How well do first-principles methods describe KBC4O8 (Cmcm)?

### Volume
| source | value | notes |
|---|---|---|
| r2SCAN meta-GGA | 13.22 Å³/atom | calculated |
| measured | 13.28 Å³/atom | 295 K, diffraction |